compound & symmetry & system & theory & remark & result & experimental value \\
\hline
C15 ScIr2 & Fd-3m & - & DFT-PBE & - & density of states N(E) averaged over approximately EF ± 0.4 eV 0.750 states/eV per atom & - \\
SbGaSe2Te & R3m, rhombohedral & freestanding sheet, 1 ML & PBE+D3(BJ) & doubtful & electron affinity 4.3 eV & - \\
HgZn2S3 & P63mc, hexagonal & point defect Al_{Hg}, 1 of 6 replaced & DFT-PBE & - & substitutional energy -1.5 eV & - \\
ilmenite CdSnO3 & R-3 & - & DFT-PBEsol & - & highest phonon frequency at q = 0 for the cell used in the calculation 595.9 cm-1 & - \\
cobalt diarsenide (CoAs2) & P21/c, monoclinic & - & DFT-PBEsol & - & atomic volume 15 A^3/atom & volume = 15.42 Å³/atom (diffraction) \\
ordered Ge0.75Si0.25 & R3m, rhombohedral & point defect Al_{Si}, 1 of 7 replaced & vdW-DF-cx & doubtful: it includes the strain energy of another functional's geometry & substitutional energy 0.3 eV & - \\
HfSTe & P3m1, trigonal & neutral point defect Te_{S} (site 3 of 4), simulation box of 36 atoms & PBE+D3(BJ) & - & density of states N(E) averaged over approximately EF ± 0.4 eV 0.260 states/eV per atom & - \\
Ti3CN2 & P-3m1, trigonal & point defect Hf_{Ti} (next to 3 C and 3 N), doped with 16.7% hafnium & revTPSS & - & density of states N(E) averaged over approximately EF ± 0.4 eV 0.356 states/eV per atom & - \\
TaWC & P3m1, trigonal & point defect B_{C}, 1 of 9 replaced & DFT-PBEsol & - & substitutional energy 0.0 eV & - \\
TaW2MoN4 & P3m1, trigonal & - & r2SCAN+SOC & - & density of states N(E) averaged over approximately EF ± 0.4 eV 0.331 states/eV per atom & - \\
SrCuP & P63/mmc & neutral P vacancy, 24-atom cell, from the pure elements & DFT-PBE & doubtful: it includes the strain energy of another functional's geometry & formation energy E_f 3.8 eV & - \\
rocksalt zirconium nitride (001) surface & Fm-3m, cubic & film 13.7 angstroms in thickness & DFT-PBEsol & - & mean nearest-neighbor separation 2.220 Å; height difference between the highest and lowest nuclei in the film 11.48 Å; shortest nearest-neighbor distance 2.126 Å & - \\
RuCoSi2 (110) surface & P4/mmm, tetragonal & film 6.2 angstroms in thickness & DFT-PBE & - & mean nearest-neighbor separation 2.399 Å; height difference between the highest and lowest nuclei in the film 4.189 Å; shortest nearest-neighbor distance 2.296 Å & - \\
K3NbO8 & I-42m, tetragonal & neutral point defect V_{K} (12-fold site), 24-atom supercell, referenced to the pure elements & r2SCAN+D3(BJ) & - & formation energy E_f 4.8 eV & - \\
Zn4SnGeSi2N8 & P1, triclinic & - & MACE-MPA-0 (machine-learned potential) & - & Hill-averaged shear modulus GH 88.76 GPa; Hill Young's modulus EH 226.2 GPa; highest phonon frequency at q = 0 for the cell used in the calculation 796.8 cm-1; energy of mixing ΔE_mix (reference states: Zn2GeSiN4 and Zn2SnSiN4, both in space group Pc) 9.540 meV atom⁻¹ & - \\
Mg5ZnO6 & P31m, trigonal & neutral point defect V_{O} (site 2 of 3), simulation box of 36 atoms & PBE0@PBE & - & calculated widest gap in the density of states around EF 3.380 eV; calculated occupied-unoccupied gap 3.380 eV & - \\
GeSb2S4 & R3m, rhombohedral & neutral point defect O_{i}, 28-atom supercell, referenced to the pure elements & DFT (LDA) & doubtful: it includes the strain energy of another functional's geometry & formation energy E_f -1.8 eV & - \\
ThRhSi3 & I4mm, tetragonal & - & DFT-r2SCAN & - & atomic volume 18 A^3/atom & - \\
alpha-gallium oxide (0001) surface & - & film 9.0 angstroms in thickness & DFT-r2SCAN & - & mean nearest-neighbor separation 1.878 Å; height difference between the highest and lowest nuclei in the film 6.953 Å; shortest nearest-neighbor distance 1.779 Å & - \\
Mg3As2 & Pn-3m & - & PBEsol+D3(BJ) & - & atomic volume 23 A^3/atom & volume = 22.70 Å³/atom (diffraction) \\
GeSi5 & P2/m, monoclinic & - & DFT-PBEsol & - & a-axis length 6.697 Å; unit-cell parameter b 3.868 Å; lattice parameter c 9.464 Å & - \\
bismoclite (bismuth oxychloride) & - & freestanding sheet, 2-layer stack & PBE+D3(BJ) & - & mean nearest-neighbor separation 2.573 Å; out-of-plane distance between the outermost atoms 12.78 Å; average spacing between adjacent layers 7.445 Å & - \\
TaNbCN & Cm, monoclinic & - & DFT-PBE & - & atomic volume 11 A^3/atom & - \\
CoFe & Cmmm, orthorhombic & - & DFT-PBE & - & magnetic moment 2.2 μ_B/atom & CoFe (Pm-3m): saturation moment per atom = 2.5 μB (0 K) \\
VSnO4 & I41md, tetragonal & - & DFT-PBE & - & ΔEf -1.9 eV per atom & - \\
η2-AlCu & C2/m & - & EAM (force field) & - & atomic volume 13 A^3/atom & volume = 14.03 Å³/atom (diffraction) \\
rhombohedral tungsten disulfide & - & freestanding sheet, 2-layer stack & r2SCAN+rVV10 & doubtful & electron affinity 4.0 eV & - \\
α-lead(II) oxide & - & freestanding sheet, 1 ML & DFT (LDA) & - & electron affinity 2.4 eV & - \\
naumannite (silver selenide) & - & - & DFT-r2SCAN & - & a-axis length 4.443 Å; unit-cell parameter b 7.072 Å; lattice parameter c 7.679 Å & a = 4.336, b = 7.07, c = 7.774 Å (290 K, diffraction, on the paper's own axes) \\
Ba4HgCdSn2 & R-3m, rhombohedral & - & DFT-PBE & - & lowest optical phonon frequency at Γ (imaginary shown as negative) 31.33 cm-1 & - \\
TaWN2 & Pmc21, orthorhombic & - & DFT-PBE & - & ΔEf -0.6 eV per atom & - \\
Cs4Cd3PbBr12 & Im-3m, cubic & - & PET-OMat-S (machine-learned potential) & - & transverse wave speed cT in a polycrystalline solid 1.439 km/s; elastic-constant Debye temperature TD 143.5 K & - \\